Volume: theory against experiment

orthorhombic CaZrO3 (Pnma): expt.: 12.87 Å³/atom (diffraction) | calculated: hybrid DFT (HSE06) 12.85 Å³/atom; DFT (r2SCAN) 12.9 Å³/atom; PBE0 12.84 Å³/atom
C6H7CdI2NO (P-1): expt.: 15.22 Å³/atom (293 K, diffraction) | calculated: r2SCAN+rVV10 14.75 Å³/atom
Na3LuSi2O7 (P63/m): expt.: 13.41 Å³/atom (diffraction) | calculated: DFT (r2SCAN) 13.24 Å³/atom
KAlSiO4 (P31c): expt.: 14.32 Å³/atom (diffraction) | calculated: DFT (PBE) 14.96 Å³/atom; hybrid DFT (HSE06) 14.56 Å³/atom; DFT (PBEsol) 14.49 Å³/atom
C6H8Cl4N4Pt (C2/c): expt.: 12.89 Å³/atom (120 K, diffraction) | calculated: r2SCAN+rVV10 12.63 Å³/atom
KNiCl3 (P63cm): expt.: 23.80 Å³/atom (diffraction) | calculated: r2SCAN+U+rVV10 23.3 Å³/atom; r2SCAN+U 24.12 Å³/atom
CsOH·2H2O (Pca21): expt.: 11.31 Å³/atom (diffraction) | calculated: DFT (r2SCAN) 11.18 Å³/atom
beta-LuAlB4: expt.: 9.88 Å³/atom (298 K, diffraction) | calculated: DFT (PBE) 9.83 Å³/atom; DFT (PBEsol) 9.622 Å³/atom; DFT (r2SCAN) 9.766 Å³/atom
K2NiO2 (I4/mmm): expt.: 20.06 Å³/atom (diffraction) | calculated: hybrid DFT (HSE06) 20.19 Å³/atom; DFT (r2SCAN) 19.64 Å³/atom; DFT (PBE) 20.67 Å³/atom
alpha-ruthenocene (C10H10Ru): expt.: 9.71 Å³/atom (292 K, diffraction) | calculated: rVV10 9.155 Å³/atom; r2SCAN+D3(BJ) 9.12 Å³/atom; HSE06+D3 9.541 Å³/atom
Mn4N (Pm-3m): expt.: 11.57 Å³/atom (diffraction) | calculated: SevenNet-0 (machine-learned potential) 10.5 Å³/atom; DFT (LDA) 9.656 Å³/atom; DFT (PBEsol) 10.01 Å³/atom
C6H13NO4 (P2/c): expt.: 9.14 Å³/atom (220 K, diffraction); 9.75 Å³/atom (298 K, diffraction) | calculated: r2SCAN+rVV10 8.66 Å³/atom